Calculations on brannerite-type MgV2O6 (C2/m) with B3LYP (remark: it relaxed far from the starting structure) yield a unit-cell parameter a of 10.067 angstrom, a b of 3.514 angstrom, a c lattice constant of 6.986 angstrom and a lattice parameter β of 97.82 deg. Experimentally, it has a = 9.296, b = 3.5, c = 6.741 Å (monoclinic brannerite-type, powder XRD, on the paper's own axes). With HSE06, we obtain for diamond cubic Si (Fd-3m) an optical dielectric constant of 11.2. In experiments on Si (Fd-3m), the electronic permittivity is 11.7 (cubic). With rev-vdW-DF2, we obtain for antifluorite Be2B a formation energy per atom of 0.02 eV per atom. Experimentally, it has a formation enthalpy of -16.7 kcal/mol (298 K). Calculations on zircon-type LuVO4 (I41/amd) with PET-OMat, harmonic, on a structure that the potential relaxed and DFT didn't (remark: without LO-TO splitting) yield a highest phonon wavenumber at q = 0 (without LO–TO splitting) of 879 cm^-1. As measured, LuVO4 (I41/amd) has a highest zone-centre phonon of 899 cm⁻¹ (Raman). With AM05, we obtain for rutile ZnF2 (P42/mnm) a second-order elastic constant C33 of 193 GPa, a second-order elastic constant C44 of 34.1 GPa and a second-order elastic constant C66 of 77.6 GPa. Experiment gives ZnF2 (P42/mnm) a C33 of 192.2 GPa, a C44 of 39.5 GPa and a C66 of 80.7 GPa. With RPBE, we obtain for pyrite-type MnTe2 (Pa-3) (remark: in its own antiferromagnetic order) a net magnetic moment μ of 0.00 μ_B/atom. With LAK, we obtain for calcium nitride (Ca2N) (R-3m) a unit-cell parameter a of 3.609 angstrom and a c lattice constant of 19.364 angstrom. Experiment gives it a = 3.62 Å. Calculations on NiAs-type PtSn (P63/mmc) with HSEsol yield a unit-cell parameter a of 4.091 angstrom and a c lattice constant of 5.427 angstrom. When it is measured, a = 4.111, c = 5.446 Å (niggliite). With SCAN, we obtain for WTe2 (Pmn21) an average volume per atom of 27.0 Å3/atom. Calculations on rubidium zirconium fluoride (Rb2ZrF6) (P-3m1) with r²SCAN0 yield a computed direct band gap of 10.53 eV. With r2SCAN, we obtain for molybdenum bromide (MoBr3) (Pmmn) a formation energy per atom of -0.81 eV per atom. In the lab, MoBr3 (phase not stated) shows a formation enthalpy of -283.7 kJ/mol (298.15 K, equilibrium measurements). With HSE06, we obtain for marcasite-type OsSb2 a formation energy per atom of -0.16 eV per atom. In the lab, it shows a formation enthalpy of -22.2 kJ/mol (powder, high-temperature direct synthesis calorimetry). Calculations on hcp Tc (P63/mmc) with vdW-DF-cx yield a bulk modulus B of 323 GPa. Experimentally, it has a bulk modulus of 288 GPa (X-ray diffraction in a diamond anvil cell to 67 GPa). Calculations on CaF2-type CoSi2 with MS2 yield a formation energy per atom of -0.23 eV per atom. Experiment gives CoSi2 (Fm-3m) a formation enthalpy of -24.6 kcal/mol (298 K). With PET-OMATPES (a learned potential that was trained on r²SCAN), at its own relaxed structure and not DFT's, we obtain for beta-GaS (P63/mmc) an average volume per atom of 22.0 Å3/atom. Experimentally, GaS (P63/mmc) has a volume of 21.57 Å³/atom (diffraction). With optB86b-vdW, we obtain for the Ce-Sn compound CeSn3 (Pm-3m) an average volume per atom of 25.8 Å3/atom. In the lab, CeSn3 (Pm-3m) shows a volume of 26.14 Å³/atom (diffraction). With LDA, we obtain for γ-Si3N4 (Fd-3m) an average volume per atom of 8.1 Å3/atom. Experiment gives Si3N4 (P63/m) a volume of 10.39 Å³/atom (150 K, diffraction). With PBE+D3, we obtain for TiOBr (Pmmn) a computed VBM–CBM gap of 0.00 eV. In experiments on it, the band gap is 1.65 eV. Calculations on CuB2O4 (I-42d) with r²SCANh yield a computed direct band gap of 2.96 eV. In the lab, CuB2O4 (I-42d) shows an optical gap of 3.8 eV (onset of charge-transfer absorption; weaker crystal-field absorption at 1.35-2.5 eV). Calculations on NbAu2 (P6/mmm) with AM05 yield a formation energy per atom of -0.19 eV per atom. Calculations on alpha-BiB3O6 (C2) with AM05 (remark: it relaxed far from the starting structure) yield an isotropic shear modulus of 24.6 GPa, a polycrystalline Young's modulus E of 62.9 GPa, a ν (polycrystalline) of 0.279, a second-order elastic constant C11 of 163 GPa, a second-order elastic constant C12 of 66.3 GPa and a second-order elastic constant C13 of 60.1 GPa. Calculations on tetragonal Na3PS4 (P-421c) with r²SCAN+D4 yield an average volume per atom of 20.9 Å3/atom. When it is measured, the volume is 21.44 Å³/atom (300 K, diffraction). Calculations on the V-Au compound VAu2 (Cmcm) with LDA (remark: in its own antiferromagnetic order) yield a net magnetic moment μ of 0.00 μ_B/atom. With PBE, we obtain for monoclinic WO2 (P21/c) a spin magnetic moment of W of 0.00 Bohr magnetons. Calculations on C15 HoPt2 with revPBE yield a unit-cell parameter a of 7.710 angstrom. Experimentally, HoPt2 (Fd-3m) has a = 7.591 Å (diffraction). Calculations on Be4Si2O7(OH)2 (Cmc21) with r²SCANh yield a formation energy per atom of -2.70 eV per atom. With BEEF-vdW, we obtain for the Hf-Au compound HfAu2 (I4/mmm) a unit-cell parameter a of 3.586 angstrom and a c lattice constant of 8.879 angstrom. In experiments on HfAu2 (I4/mmm), a = 3.52 Å (MoSi2 type). With DD-r²SCANH with spin-orbit coupling, we obtain for Li2CdGeS4 (Pmn21) (r²SCAN-relaxed geometry) a computed VBM–CBM gap of 4.21 eV. In experiments on it, the optical gap is 3.15 eV (powder, direct, diffuse reflectance). Calculations on Cs (Fm-3m) with rev-vdW-DF2 yield an average volume per atom of 107.5 Å3/atom. Experiment gives Cs (Im-3m) a volume of 110.45 Å³/atom (5 K, diffraction). Calculations on MnP-type PdGe (Pnma) with PBE+D3 yield an average volume per atom of 15.9 Å3/atom. Measurements on it find a volume of 15.75 Å³/atom (diffraction). With PBE+D3, we obtain for Cs2HfF6 (P-3m1) an average volume per atom of 20.2 Å3/atom. Experimentally, it has a volume of 19.65 Å³/atom (diffraction). With HSE06, we obtain for antifluorite K2Te a computed VBM–CBM gap of 2.91 eV.